r2SCAN meta-GGA gives tetragonal lithium aluminum hydride (LiAlH4) in I-4, #82 an E_f of -0.18 eV/atom. Experimentally, LiAlH4 (P21/c) has a formation enthalpy of -116.3 kJ/mol (298.15 K). r2SCAN+U gives rhombohedral VMnTl2I6 in R-3, #148 a minimum splitting between the top two valence bands near the VBM of 0.00 eV, a hole effective mass in the lightest direction of 4.14 m_0, a largest principal effective mass of holes of 5.01 m_0 and a separation ΔE between the top valence band and the next lower band at the hole band edge of 0.21 eV. HSE06 hybrid DFT predicts that monoclinic potassium hydroxide (KOH) in P21/c, #14 has an E_f of -1.35 eV/atom. When KOH (α, P21/m) is measured, the formation enthalpy is -424.72 kJ/mol (298.15 K, solution calorimetry). r2SCAN, for the best-conducting or the mean polarisation gives AuSb4 in R-3m a lowest plasmon energy for the electric field along the most conductive direction or averaged over directions of 15.82 eV. DD-r2SCANH with spin-orbit coupling gives Cs2SnGeBr6 in P21/m a calculated energy band gap of 5.02 eV. Experiment gives Cs2SnGeBr6 (alloy, Pm-3m) a band gap of 1.9 eV (diffuse reflectance). HSE06 hybrid DFT predicts that monoclinic Bi2IBr in C2/m, #12 has a calculated energy band gap of 1.27 eV. As measured, BiBr0.5I0.5 (alloy, C2/m) has a band gap of 0.1 eV (77 K, laser ARPES on cleaved). r2SCAN+rVV10 gives In2Pb4Sn in I4/mmm an E_f of 0.02 eV/atom. r2SCAN+rVV10, for one domain at 0 K gives trigonal Li3NaI4 in P3m1, #156 a magnitude of the longitudinal piezoelectric coefficient d33 along c of 10.0 pC/N. r2SCAN+rVV10 predicts that tetragonal LiRbCl2 in P4/nmm, #129 has a wavenumber of the lowest optical phonon at the Γ point of 42 cm⁻¹, a max. Gamma-point phonon frequency (incl. LO/TO splitting) of 431 cm⁻¹ and a mean infrared-active phonon frequency of 108 cm⁻¹. the Bethe-Salpeter equation (on r2SCAN's bands) predicts that tetragonal calcium silicon nitride (CaSiN2) in P41212, #92 (gap: G0W0) has a lowest singlet exciton binding energy from the Bethe–Salpeter equation of 0.432 eV. r2SCAN meta-GGA predicts that monoclinic Gd2LiS3 in C2/c, #15 has a total magnetic moment per atom of 0.00 μB per atom. r2SCAN+rVV10 predicts that monoclinic CsSiPTe in C2/m, #12 has a theoretical density of 3.78 g cm⁻³ and a cohesive energy (E_coh) of 3.45 eV/atom. linear response in PBEsol predicts that BaAlSi in P63/mmc has a total EPC strength of 0.58. DFT (PBEsol) predicts that tetragonal RuKAs in P4/nmm, #129 has an electrical resistivity at 300 K of 28.5 uOhm cm. r2SCAN meta-GGA predicts that trigonal Cu2CaS2 in P-3m1, #164 has an E_f of -1.10 eV/atom. HSE06 hybrid DFT predicts that Ca3GeN3 in R-3 has a total magnetic moment per atom of 0.00 μB per atom. r2SCAN+D4 predicts that rhombohedral ZnGeP2S6 in R3, #146 has a wavenumber of the lowest optical phonon at the Γ point of 17 cm⁻¹, a max. Gamma-point phonon frequency (incl. LO/TO splitting) of 594 cm⁻¹ and a lowest principal value of static εr of 12.37. DFT (PBE) predicts that PdH in Fm-3m has an E_f of -0.06 eV/atom. r2SCAN+U gives cubic cesium hexafluoronickelate(IV) (Cs2NiF6) in Fm-3m, #225 a theoretical density of 4.14 g cm⁻³ and a decomposition energy ΔEd (compound minus competing phases) of -108 meV/atom. r2SCAN meta-GGA gives tetragonal rubidium periodate (RbIO4) in I41/a, #88 an E_f of -0.75 eV/atom. r2SCAN+rVV10 with independent particles and HSE06's gap, where absorption reaches 1 per μm gives monoclinic NbS2Cl2 in C2/m, #12 (remark: 0.48 eV above the gap) a threshold energy hν for an absorption coefficient of 1 per micron of 2.88 eV. r2SCAN+rVV10, averaged at 300 K predicts that orthorhombic Zn3HgSe4 in Pmm2, #25 has a ⟨mh*⟩ of 0.57 m_0. r2SCAN with spin-orbit coupling predicts that orthorhombic CdBrF in Pnma, #62 has a r²SCAN spin-splitting energy ΔE at the VBM of 0.000 meV, an αR (VBM, r2SCAN) of 0.00 eV Å, a CBM spin splitting (r2SCAN) of 0.000 meV, a Rashba coupling strength αR at the bottom of the conduction band in r2SCAN of 0.00 eV Å and a valley splitting Δv of the valence band edge at the r²SCAN level of 0.000 meV. DFT (PBEsol) gives Au4GaSn3Sb in R3m a theoretical density of 11.14 g cm⁻³ and a Fermi-level density of states of 0.42 per eV per atom.